Within PBE, CsCu3S2 (P-3m1) (-3% uniaxial strain along [1-100]) (remark: without LO-TO splitting) is found to have a highest zone-center phonon frequency of 416 cm-1.

Within r2SCAN, nitratine (sodium nitrate) (remark: without LO-TO splitting) is found to have a highest zone-center phonon frequency of 1410 cm-1. In experiments on NaNO3 (R-3c), the highest zone-centre phonon is 1384 cm⁻¹ (powder, film, micro-Raman).